Simulation summary

crystal; space group; case; method; remark; result; experiment
Ga₄Al₄TeSe₇; P3m1; -; PET-MAD-S 1.6+D3(BJ) (machine-learned potential); -; "elastic constant C44 8.26 GPa; Poisson's ratio (Hill average) 0.250"; -
Fr₂TeCl₆; Fm3̄m; -; GGA-PBEsol; -; "elastic constant C44 6.85 GPa; median energy of the optical transitions 6.482 eV; Poisson's ratio (Hill average) 0.269; longitudinal speed of sound in a polycrystal 2.047 km/s; transverse speed of sound in a polycrystal 1.151 km/s; elastic Debye temperature 119.3 K"; -
LaKSeTe; R3m; -; PET-OMat-S (machine-learned potential); -; "elastic constant C44 16.07 GPa; Poisson's ratio (Hill average) 0.252; longitudinal speed of sound in a polycrystal 3.348 km/s; transverse speed of sound in a polycrystal 1.929 km/s; elastic Debye temperature 192.8 K"; -
MnFe₅Al₄; P4/mmm; -; SevenNet-l3i5 (machine-learned potential); -; "elastic constant C44 121.6 GPa; Poisson's ratio (Hill average) 0.299; longitudinal speed of sound in a polycrystal 6.791 km/s; transverse speed of sound in a polycrystal 3.638 km/s; elastic Debye temperature 531.0 K"; -
Sr₂NiAu; P6₃/mmc; -; MACE-MPA-0 (machine-learned potential); -; "elastic constant C44 7.07 GPa; Poisson's ratio (Hill average) 0.305; longitudinal speed of sound in a polycrystal 2.731 km/s; transverse speed of sound in a polycrystal 1.446 km/s; elastic Debye temperature 150.6 K"; -
CaCu; Pm3̄m; lattice fixed to that of CaZn; HSE; -; "elastic constant C44 13.02 GPa; Poisson's ratio (Hill average) 0.252; longitudinal speed of sound in a polycrystal 3.624 km/s; transverse speed of sound in a polycrystal 2.088 km/s; elastic Debye temperature 234.1 K"; -
Y₂Co₄In₃; P3̄m1; -; PET-OMat-S (machine-learned potential); -; "elastic constant C44 18.21 GPa; Poisson's ratio (Hill average) 0.358; longitudinal speed of sound in a polycrystal 4.071 km/s; transverse speed of sound in a polycrystal 1.914 km/s; elastic Debye temperature 245.5 K"; -
Mg₂YTaO₆; R3; -; MACE-MPA-0 (machine-learned potential); -; "elastic constant C44 74.08 GPa; Poisson's ratio (Hill average) 0.271; longitudinal speed of sound in a polycrystal 6.468 km/s; transverse speed of sound in a polycrystal 3.628 km/s; elastic Debye temperature 524.3 K"; -
CoNiAg; P3m1; -; SevenNet-0 (machine-learned potential); -; "elastic constant C44 34.79 GPa; Poisson's ratio (Hill average) 0.354; longitudinal speed of sound in a polycrystal 4.581 km/s; transverse speed of sound in a polycrystal 2.176 km/s; elastic Debye temperature 307.7 K"; -
CoAl₄Ni₂Cu; P4mm; -; PET-OMat-S (machine-learned potential); -; "elastic constant C44 114.4 GPa; Poisson's ratio (Hill average) 0.295; longitudinal speed of sound in a polycrystal 6.384 km/s; transverse speed of sound in a polycrystal 3.440 km/s; elastic Debye temperature 496.4 K"; -
RaPdCl6; R-3m; -; PET-MAD-S 1.6 (machine-learned potential); -; "elastic constant C44 13.59 GPa; Poisson's ratio (Hill average) 0.306; longitudinal speed of sound in a polycrystal 2.915 km/s; transverse speed of sound in a polycrystal 1.540 km/s; elastic Debye temperature 170.7 K"; -
SnPb₂Si₁₃; P4̄2m; -; GGA-PBEsol; -; "elastic constant C44 54.48 GPa; Poisson's ratio (Hill average) 0.253; longitudinal speed of sound in a polycrystal 5.752 km/s; transverse speed of sound in a polycrystal 3.305 km/s; elastic Debye temperature 385.5 K"; -
CsHgAlCl₆; P312; -; PET-OMat-S (machine-learned potential); -; "elastic constant C44 5.35 GPa; Poisson's ratio (Hill average) 0.358; longitudinal speed of sound in a polycrystal 2.636 km/s; transverse speed of sound in a polycrystal 1.241 km/s; elastic Debye temperature 129.2 K"; -
Ti3MoCo2Cu2; P4mm; -; EAM (force field); -; "elastic constant C44 79.03 GPa; Poisson's ratio (Hill average) 0.350; longitudinal speed of sound in a polycrystal 5.105 km/s; transverse speed of sound in a polycrystal 2.455 km/s; elastic Debye temperature 337.7 K"; -
Cu₇S₅SeTe; R3m; -; PET-OMat-S (machine-learned potential); -; "elastic constant C44 11.49 GPa; Poisson's ratio (Hill average) 0.427; longitudinal speed of sound in a polycrystal 4.258 km/s; transverse speed of sound in a polycrystal 1.516 km/s; elastic Debye temperature 192.3 K"; -
Hf₂Pt₂S₃Se₅; P3m1; -; PET-MAD-S 1.6+D3(BJ) (machine-learned potential); -; "elastic constant C44 15.12 GPa; Poisson's ratio (Hill average) 0.226"; -
Be₂Cd₃SSe₄; I4̄m2; -; PET-MAD-S 1.6 (machine-learned potential); -; "elastic constant C44 26.49 GPa; Poisson's ratio (Hill average) 0.324; longitudinal speed of sound in a polycrystal 4.242 km/s; transverse speed of sound in a polycrystal 2.166 km/s; elastic Debye temperature 254.3 K"; -
CTe₂; R3̄m; -; rVV10; -; elastic constant C44 1.57 GPa; -
Ti₂Ir; I4/mcm; -; PET-OMAD-S (machine-learned potential); -; "elastic constant C44 32.19 GPa; Poisson's ratio (Hill average) 0.445"; -
Sc₂TiAs₃; P3̄m1; -; MACE-MPA-0 (machine-learned potential); -; "elastic constant C44 80.00 GPa; Poisson's ratio (Hill average) 0.217; longitudinal speed of sound in a polycrystal 5.739 km/s; transverse speed of sound in a polycrystal 3.450 km/s; elastic Debye temperature 423.4 K"; -
Mo₂CrRuN₄; P3m1; -; SevenNet-0 (machine-learned potential); -; "elastic constant C44 51.13 GPa; Poisson's ratio (Hill average) 0.383; longitudinal speed of sound in a polycrystal 7.288 km/s; transverse speed of sound in a polycrystal 3.171 km/s; elastic Debye temperature 500.8 K"; -
wurtzite HgTe; P6₃mc; -; Stillinger-Weber (force field); -; "elastic constant C44 13.02 GPa; Poisson's ratio (Hill average) 0.347; longitudinal speed of sound in a polycrystal 2.759 km/s; transverse speed of sound in a polycrystal 1.336 km/s; elastic Debye temperature 138.4 K"; HgTe (F-43m): Poisson's ratio 0.344 (isotropic average of measured elastic constants), longitudinal speed of sound 2.76 km/s (298 K), Debye temperature 141.5 K
MgNa₂SnS₄; I4̄; -; PET-OMat-S (machine-learned potential); doubtful: it relaxed to a cell whose proportions differ from the given one's by over 8%; "elastic constant C44 15.99 GPa; Poisson's ratio (Hill average) 0.355; longitudinal speed of sound in a polycrystal 4.058 km/s; transverse speed of sound in a polycrystal 1.923 km/s; elastic Debye temperature 215.6 K"; -
NdIrAs; I41md; -; SevenNet-l3i5 (machine-learned potential); -; "elastic constant C44 17.07 GPa; Poisson's ratio (Hill average) 0.419; longitudinal speed of sound in a polycrystal 3.705 km/s; transverse speed of sound in a polycrystal 1.379 km/s; elastic Debye temperature 167.0 K"; -